[DFT-PBEsol] Sb2SeTe2, Br substituting for Se in a sheet, under +0.75% of biaxial strain in its plane, 25% Br (remark: doubtful: the moment doesn't fit the electron count, so bands are partly filled on this k-mesh): total spin moment m_s of the cell = 0.558 μB, max. atomic spin moment m_s = 0.029 μB
[DFT-PBE] ordered W₀.₂₅Mo₀.₇₅ (Cmme, #67), (110) facet, 6.5 Å film: workfunction = 4.19 eV
[r2SCAN+D3(BJ)] Ba2S3 (I41md), (110) surface, 8.6 Å film: electron affinity χ = 1.81 eV
[DFT (LDA)] CaF2-type cobalt disilicide, (111) facet, 18.6 Å film: workfunction = 5.29 eV [measured: CoSi2 (Fm-3m): work function = 4.77 eV (photoemission in ultrahigh vacuum)]
[DFT-PBEsol] Ti₂HfCN₂ (Imm2, #44): unit-cell edge length a = 3.082 angstrom, b = 4.334 angstrom, unit-cell parameter c = 9.250 angstrom, ρ_calc = 8.446 g/cc, mean NN distance = 2.133 angstrom, smallest interatomic separation = 2.110 angstrom
[DFT-PBEsol] TaNbN2 (P-6m2), C substituting for N, 1 in 18: N(E) within ~0.4 eV of E_F = 0.224 states/eV per atom
[r2SCAN+D3(BJ)-ATM] ordered ScGa₀.₅Al₀.₅O₃ (R3, #146), Si substitutional on Ga, 1 in 4: total spin moment m_s of the cell = 0.985 μB, max. atomic spin moment m_s = 0.078 μB
[DFT (LDA)] CoTi, (110) film, about 8 Å thick: N(E) within ~0.2 eV of E_F = 0.882 states/eV per atom